[r²SCAN+U+rVV10] MgMnF4 (P2/c, no. 13): calculated density = 3.69 g/cm^3, formation energy with respect to competing phases = 7 meV per atom
[DFT (PBE)] GaV4Se8 (R3m): average volume per atom = 20.5 Å³ per atom [experiment: GaV4Se8 (F-43m): volume = 20.02 Å³/atom (diffraction)]
[r²SCANh] BiPdO2Br (Cmcm): ΔEf = -0.85 eV atom⁻¹
[DFT (r2SCAN)] AgBaLaTe3 (Cmcm): calculated density = 6.06 g/cm^3, formation energy with respect to competing phases = -45 meV per atom, atomization energy per atom = 4.18 eV atom⁻¹
[DFT (r2SCAN)] CaZnSi2P4 (Pc, no. 7): calculated electronic band gap = 1.51 eV
[DFT (r2SCAN)] NiTi3S6 (P-31c): average volume per atom = 17.1 Å³ per atom [experiment: volume = 16.95 Å³/atom (diffraction)]
[DFT (PBE)] VNiB2 (Pnma, no. 62): calculated density = 6.25 g/cm^3, formation energy with respect to competing phases = 82 meV per atom, atomization energy per atom = 6.19 eV atom⁻¹, total DOS at the Fermi energy = 0.44 per eV per atom
[DFT (r2SCAN)] LaRhZn2 (R-3m), no spin: ΔEf = -0.51 eV atom⁻¹
[DFT (r2SCAN)] Ba3Mn2As2Te2 (I4/mmm): average volume per atom = 29.9 Å³ per atom
[DFT (r2SCAN)] I-copper tungsten selenide: calculated density = 5.99 g/cm^3, formation energy with respect to competing phases = -33 meV per atom, atomization energy per atom = 4.10 eV atom⁻¹
[DFT (r2SCAN)] RbAg2NbS4 (C2, no. 5): ΔEf = -0.85 eV atom⁻¹
[DFT (PBE)] germanium dioxide (P-3m1, no. 164): average volume per atom = 13.7 Å³ per atom [experiment: GeO2 (P42/mnm): volume = 9.26 Å³/atom (diffraction)]
[HSEsol] RbNaCdTe2 (P3m1, no. 156): calculated minimum direct band gap = 1.36 eV, calculated density = 4.51 g/cm^3, formation energy with respect to competing phases = 27 meV per atom
[DFT (r2SCAN)] EuAgAs (P63/mmc, no. 194): net magnetization = 2.33 μB/atom [experiment: saturation moment per atom = 2.217 μB (single crystal, in a saturating field, in the basal plane, 2 K, dc magnetization at 9 T)]
[hybrid DFT (HSE06)] NaNbTe2 (P63/mmc, no. 194): calculated electronic band gap = 0.87 eV
[DFT (r2SCAN)] lutetium tellurate (P321, no. 150): net magnetization = 0.00 μB/atom